## magnesium aluminum oxide spinel
rigid-ion Morse (force field) results
volume: 9.4 Å³/atom
lab value: volume = 9.87 Å³/atom (diffraction)